* Hf3S4Te2 [C2/m, monoclinic]: r²SCAN+D3(BJ) electronic density of states near the Fermi level (within about 0.2 eV) 0.102 states/eV per atom
* C22H18O2 [P-1, triclinic], under 0.5 GPa: rVV10 lattice parameter along the a axis 8.032 Å, cell length b 9.323 Å, c 10.29 Å, density 1.432 g/cm³, mean nearest-neighbor separation 1.147 Å, shortest C–neighbor distance in the first coordination shell 1.086 Å; vs experiment: C22H18O2 (P-1): a = 8.128, b = 9.465, c = 10.758 Å (single crystal, 100 K, single-crystal X-ray diffraction, on the paper's own axes)
* MnPd6Au2 [C2/m, monoclinic]: DFT-PBEsol lattice parameter along the a axis 8.743 Å, cell length b 3.921 Å, c 8.265 Å, density 13.40 g/cm³, mean nearest-neighbor separation 2.737 Å, β (conventional cell) 108.0 degrees
* BaCdPF [P4/nmm, tetragonal]: DFT-PBEsol calculated Eg 1.05 eV
* hexagonal Ge2Bi2Te5 [P-3m1, trigonal], -1.6% equibiaxial strain in (0001): PBE0@PBE calculated Eg 1.47 eV
* C20H16Br2 [P-1, triclinic], under 1.5 GPa: DFT (LDA) (remark: doubtful) harmonic average of the effective mass of holes over crystal directions 3.106 m₀
* CsSnH [P21/m, monoclinic]: PET-OMat-S (machine-learned potential) incompressibility 10 GPa
* HfVO4 [C2/m, monoclinic]: DFT-r2SCAN magnetic moment 0.17 Bohr magnetons per atom
* LaLuCu2O4 [P-3m1]: PBEsol+DMFT calculated Eg 4.36 eV
* Hf3Ge3S2Se10 [Cm, monoclinic]: rev-vdW-DF2 cell volume per atom 24.5 Å^3/atom
* Ni6Al5Si [Cmmm, orthorhombic]: BLYP (remark: doubtful: it includes the strain energy of another functional's geometry) E_f -0.54 eV/atom
* InAl5NSb5 [P3m1, trigonal]: DFT-r2SCAN E_f -0.10 eV/atom